First-principles data

## GdRe2Si2 (space group I4/mmm)
r²SCAN results
bulk modulus K: 169 GPa

## HfF4 (space group I4/mmm)
r²SCAN results
volume: 13 Å³ per atom
measured: HfF4 (C2/c): volume = 11.89 Å³/atom (diffraction)

## Li2CaCo2N2 (space group Cmmm)
r²SCAN results
volume: 13 Å³ per atom

## LiTi4CrBi2 (space group I4/mcm)
r²SCAN results
magnetization M: 0.1 μB/atom

## SnO (space group Pca21)
r²SCAN results
electronic contribution to the dielectric constant from r2SCAN: 6.19

## Au3IrI6 (space group R-3)
r2SCAN+D4 results
E_f: -0.1 eV/atom

## Ag2CdSiPo4 (space group I-4)
HSE06 results
calculated smallest direct band-gap energy E_g,dir: 0.11 eV

## BaCu (space group P63/mmc)
r²SCAN results
volume: 36 Å³ per atom

## PtSiSb (space group P213)
PBE results
calculated density: 9.53 g/cm³
formation energy ΔE_cp relative to the most competing phases: 108 meV per atom
E_coh per atom: 4.64 eV/atom
Fermi-level density of states: 0.52 per eV per atom

## LiAgB2S4 (space group F222)
r²SCAN results
magnetization M: 0.0 μB/atom

## UPuCl8 (space group I-4)
r2SCAN+U results
calculated density: 4.92 g/cm³
formation energy ΔE_cp relative to the most competing phases: 6 meV per atom

## NiSbF8 (space group C2/m)
r2SCAN+U results
E_f: -2.1 eV/atom

## BeCr2O7 (space group I-4)
r2SCAN+U results
magnetization M: 0.0 μB/atom

## PbBiTe2Br (space group Pnma)
HSE06 results
calculated smallest direct band-gap energy E_g,dir: 1.15 eV

## NaRhGeO4 (space group Pmc21)
r²SCAN results
calculated bandgap: 1.8 eV

## Nd2O3 (space group Pmmn)
r²SCAN results
volume: 16 Å³ per atom
measured: Nd2O3 (P321): volume = 15.35 Å³/atom (diffraction)

## NaNiF3 (space group Pnma)
r2SCAN+U results
maximum altermagnetic spin splitting: 0.09 eV
average AM spin splitting: 0.008 eV
energy by which the lowest altermagnetic ordering is favored over its best non-AM competitor: 6.4 meV per magnetic atom

## PbCuF6 (space group P-1)
PBE results
calculated bandgap: 0.0 eV

## RbK4NaO3 (space group P4/nmm)
HSE06 results
calculated bandgap: 3.2 eV

## Mn(HCO3)2 (space group P21/c)
HSE06 results
bandgap calculated with the HSE06 hybrid functional: 5.64 eV

## LiGd2MnO6 (space group P21/c)
PBE results
volume: 11 Å³ per atom

## BaLa2O4 (space group R-3m)
r2SCAN+rVV10 results
E_f: -3.5 eV/atom

## CsAgF2 (space group R-3m)
HSE06 results
calculated smallest direct band-gap energy E_g,dir: 5.25 eV

## TlLuF4 (space group I4/mcm)
r²SCAN results
calculated density: 8.02 g/cm³
E_coh per atom: 5.18 eV/atom

## Cs4SrV2O8 (space group R-3m)
PBE results
volume: 25 Å³ per atom

## NaAg2BaTe4 (space group I4mm)
r2SCAN+rVV10 results
E_f: -0.8 eV/atom

## TaRhGe (space group F-43m)
HSE06 results
calculated bandgap: 1.7 eV

## NpZrC2 (space group P4/nmm)
r²SCAN results
bulk modulus K: 159 GPa

## YIrPtSi2 (space group P4/nmm)
PBE results
magnetization M: 0.0 μB/atom

## GeF2 (space group P212121), compare: mixture
RPBE results
V_0 (RPBE): 25.65 Å³ per atom
formation energy computed using the RPBE functional: -2.061 eV/atom
measured: volume = 16.73 Å³/atom (diffraction), formation enthalpy = -157.3 kcal/mol (single crystal, 298 K, fluorine bomb calorimetry)

## W7Al2 (space group P-3m1)
r²SCAN results
E_f: 0.1 eV/atom

## RbAl(SeO4)2 (space group P-1)
r²SCAN results
calculated density: 3.55 g/cm³
E_coh per atom: 4.07 eV/atom